When a sheet of silicon monotelluride (SiTe) (Cmc2_1, no. 36) (thickness of 2 layers) is calculated with rev-vdW-DF2, the calculated direct band gap is 0.287 eV.

We ran DFT-r2SCAN on a Sc_Ta center in TaMn2Ga (P4/mmm, no. 123) (1-in-8 replacement) and found that its substitutional energy is -0.16 eV.

We ran DFT-r2SCAN on the (101) facet of Ir8Pt (I4/mmm, no. 139) (t_film = 13.9 Å) and found that its mean density of states in a window of roughly ±0.2 eV centred on E_F is 1.115 states/eV per atom.

We ran DFT-r2SCAN on magnesium ditantalate (MgTa2O6) (C2/m, no. 12) and found that its B_0 is 124 GPa. In experiments on MgTa2O6 (P42/mnm), the bulk modulus is 205.8 GPa (powder, high-pressure synchrotron X-ray diffraction).

When TaCrGe (P-62m, no. 189) is calculated with DFT-r2SCAN, the wavenumber of the lowest-lying optical phonon at the Brillouin zone centre (negative if imaginary) is 87.25 cm-1.

We ran DFT-HSE06 on a Ni_Pt center in MgPt2Ga (P4/mmm, no. 123) (1-in-16 replacement) and found that its mean density of states in a window of roughly ±0.4 eV centred on E_F is 0.200 states/eV per atom.

We ran DFT (LDA) on ordered CdSn0.5Ge0.5As2 (I-42m, no. 121) (remark: doubtful: it includes the strain energy of another functional's geometry) and found that its formation energy is -0.02 eV/atom.

We ran DFT-HSE06 on the (100) facet of Na2MgSnSe4 (I-4, no. 82) (t_film = 6.9 Å) and found that its ionization potential (IP) is 6.36 eV.

We ran DFT-r2SCAN on TlPbBr3 (Cmcm, no. 63) and found that its calculated direct band gap is 2.937 eV.

When a Mo_Ti center (14-fold site) in Ti10Sn7 (P-31m, no. 162) (1-in-20 replacement) is calculated with DFT-r2SCAN, the mean density of states in a window of roughly ±0.4 eV centred on E_F is 0.763 states/eV per atom.

We ran DFT (LDA) on Mn substituting for Cr in CrAl5 (C2/c) (1 in 6) and found that its mean density of states in a window of roughly ±0.4 eV centred on E_F is 0.393 states/eV per atom, its total spin moment per cell is 0.000 μB and its largest atomic spin magnetic moment is 0.000 μB.

We ran rSCAN on Ti3AuAl2 (P4/mmm, no. 123) and found that its mean density of states in a window of roughly ±0.4 eV centred on E_F is 0.842 states/eV per atom.